Simulation summary

Within r2SCAN-L, β-K3AlF6 is found to have a V/N of 15.0 Å³/atom.
rocksalt SrS in Fm-3m, no. 225 was studied in revPBE, where its unit-cell edge length a equals 6.117 Å. Measurements on it find a = 6.02 Å (298 K).
LaNi12B6 in Cmc2_1, no. 36 was studied in PBEsol, where its V/N equals 10.0 Å³/atom. Measurements on it find a volume of 10.37 Å³/atom (diffraction).
Within BEEF-vdW, with its ensemble's spread, full-Heusler Co2TiSn is found to have a formation enthalpy of -0.35 eV atom⁻¹. Measurements on Co2TiSn (Fm-3m) find a formation enthalpy of -154 kJ/mol, or -0.398 eV/atom (powder, 298 K, high-temperature direct synthesis calorimetry).
zinc-blende ZnS in F-43m was studied in r2SCANh (remark: of the electrons alone, at long wavelengths), where its n equals 2.28 and its linear birefringence equals 0.000. Measurements on it find a refractive index of 2.35 (cubic, at 633 nm, bulk, mean index). Measurements on ZnS (wurtzite, P63mc) find a size of the birefringence of 0.004 (single crystal, at 1400 nm).
Within SCAN, InBr in Cmcm is found to have a formation enthalpy of -0.75 eV atom⁻¹. When it is measured, the formation enthalpy is -41.9 kcal/mol, or -0.908 eV/atom (298 K).
body-centered cubic Li was studied in RPBE, where its bulk modulus B_0 equals 13 GPa. In the lab, it shows a bulk modulus of 11.6 GPa (bcc, 298 K).
Within SCAN, beta-brass (CuZn) in Pm-3m, no. 221 is found to have a C33 of 145 GPa, a C44 of 101 GPa and a C66 of 101 GPa. Experimentally, CuZn (Pm-3m) has a C44 of 82.3 GPa (0 K, ultrasonic pulse-echo down to 4.2 K).